DFT results

At the LDA level, zinc-blende GaP (F-43m) (+1% biaxial strain in the (110) plane) shows a harmonic mean of the directional hole effective masses of 0.195 m_e, a strain energy per atom of 2.390 meV/atom and a mean in-plane normal stress in the tension-positive convention of 1.918 GPa. In experiments on unstrained GaP (F-43m), the hole mass is 0.67 m_e (300 K).
According to LDA, CaPbO2 (Pmma) has a formation energy from the elements of -2.32 eV atom⁻¹.
According to LDA, Sr2ZrNbO6 (I4/m) (+2.4% biaxial strain in the (100) plane) has a density of states within about 0.2 eV of the Fermi energy of 0.233 states/eV per atom, a strain energy per atom of 15.20 meV/atom and a mean in-plane normal stress in the tension-positive convention of 7.487 GPa.
At the PBE level, LaFe12Si6 (R-3m) shows an a-axis length of 10.51 Å and a cell parameter along the c axis of 7.922 Å.
According to PBEsol, ordered Ta0.25Nb0.75N (C2) (+1.5% shear strain between [100] and [001]) has a strain energy per atom of 2.193 meV/atom and a stress in shear of 4.412 GPa.
At the PBE0@PBE level, ordered W0.5Mo0.5O3 (Imma) shows a calculated minimum direct band gap of 2.389 eV.
At the rev-vdW-DF2 level, MnZrO2Br2 (Pmm2) shows an a-axis length of 3.611 Å, a unit-cell parameter b of 3.982 Å, a cell parameter along the c axis of 8.591 Å, a mass per unit volume of 4.543 g/cm3 and an average nearest-neighbor distance ⟨d_NN⟩ of 2.270 Å.
At the PBEsol level, Ti2NbCu3 (P3m1) (at 15 GPa) (remark: doubtful: the k-mesh, or the interpolation on it, may be too coarse) shows a density of states within about 0.2 eV of the Fermi energy of 0.942 states/eV per atom.
According to PBEsol, Sc2InGa2N5 (Immm) (at 6 GPa) has a volume per atom of 10.6 A^3/atom.
According to r2SCAN, YTaReZn (F-43m) has a density of states within about 0.2 eV of the Fermi energy of 0.643 states/eV per atom and an average electron speed at the Fermi level of 3.401 10⁵ m/s.
According to PBEsol, PbTiO4 (Cmmm) (on the lattice of PbGeO4) has a calculated E_gap of 1.07 eV.
At the PBEsol level, lonsdaleite germanium shows an a-axis length of 4.000 Å, a cell parameter along the c axis of 6.588 Å, a mass per unit volume of 5.285 g/cm3 and an average nearest-neighbor distance ⟨d_NN⟩ of 2.453 Å. Experimentally, Ge (Fd-3m) has a density of 5.323 g/cm³ (at STP). Experimentally, Ge (P63/mmc) has a = 3.986, c = 6.577 Å (nanostructure, synchrotron X-ray diffraction).